DFT results

Calculations on V4TlMn3O12 (Im-3) with PBE+U yield a V/N of 10.8 Å3/atom.
With MACE-MPA-0 (machine-learned potential), we obtain for trigonal Zr2HfPb3S9 (P3m1, No. 156) a V/N of 26.1 Å3/atom.
With r²SCAN, we obtain for Au2Ga2SeTe3 (Pmm2) (at 4.5 GPa) a V/N of 22.1 Å3/atom.
With PBEsol+D3(BJ), we obtain for trigonal BeCl2 (P-3m1, No. 164) a V/N of 16.2 Å3/atom. Experiment gives BeCl2 (Ibam) a volume of 22.58 Å³/atom (diffraction).
Calculations on TaNb3N4 (C2/m) with PET-OMat-S (machine-learned potential) yield a V/N of 11.0 Å3/atom.
Calculations on tetragonal Ta2SrLi2S7 (I4/mmm, No. 139) with PBE yield a V/N of 20.9 Å3/atom.
Calculations on cubic Co7Ti4Ge6 (Im-3m, No. 229) with LDA yield a V/N of 12.3 Å3/atom.
Calculations on orthorhombic MnTi3 (Cmmm, No. 65) with PBE yield a V/N of 15.3 Å3/atom.
With r2SCAN+rVV10, we obtain for monoclinic Pb4S2SeTe (Pm, No. 6) a V/N of 29.8 Å3/atom.
With PBEsol, we obtain for monoclinic Zr3HfO8 (C2/m, No. 12) a V/N of 12.7 Å3/atom.
With PBE+D3(BJ), we obtain for rhombohedral Y2Se3 (R-3m, No. 166) a V/N of 27.5 Å3/atom.
With PBE, we obtain for beta-brass (ZnCu) a V/N of 13.1 Å3/atom. Experiment gives ZnCu (Pm-3m) a volume of 12.77 Å³/atom (diffraction).
Calculations on hexagonal Na6SbBi (P-6m2, No. 187) (+2% axial strain in the [0001] direction) with PET-MAD-S 1.6 (machine-learned potential) yield a V/N of 30.3 Å3/atom.
Calculations on Sn (Ia-3) with WC yield a V/N of 31.4 Å3/atom. When Sn (I41/amd) is measured, the volume is 27.05 Å³/atom (diffraction).
With PBEsol, we obtain for monoclinic GaSc4YN6 (Cm, No. 8) ((100) biaxial strain, ε = +0.5%) a V/N of 11.6 Å3/atom.
Calculations on tetragonal GeSb2Se4 (I-4m2, No. 119) with rev-vdW-DF2 yield a V/N of 26.2 Å3/atom.
Calculations on orthorhombic HgSrO2 (Pnma, No. 62) with MACE-MPA-0 (machine-learned potential) yield a V/N of 16.5 Å3/atom. When HgSrO2 (P3221) is measured, the volume is 20.14 Å³/atom (diffraction).
Calculations on TaNbP2 (Imm2) with LDA yield a V/N of 15.3 Å3/atom.
Calculations on NbMo (Cmmm) with PBE yield a V/N of 16.7 Å3/atom.
With PBEsol, we obtain for delta′-NbN (P6_3/mmc, No. 194) (starting from the P63/mmc structure) a V/N of 10.4 Å3/atom. Experimentally, it has a volume of 10.55 Å³/atom (diffraction).
Calculations on In3P2As (Pmm2) (+2% biaxial strain in the (001) plane) with PET-OMat-S+D3(BJ) (machine-learned potential) yield a V/N of 27.0 Å3/atom.
With PBE, we obtain for Ge3Si (C2/m) a V/N of 22.9 Å3/atom.
Calculations on orthorhombic Ga2InN3 (C222, No. 21) with PET-OMat-S+D3(BJ) (machine-learned potential) yield a V/N of 12.8 Å3/atom.
Calculations on tetragonal Ga2HfCo2 (I4/mmm, No. 139) (+1% axial strain in the [001] direction) with PBEsol yield a V/N of 14.2 Å3/atom.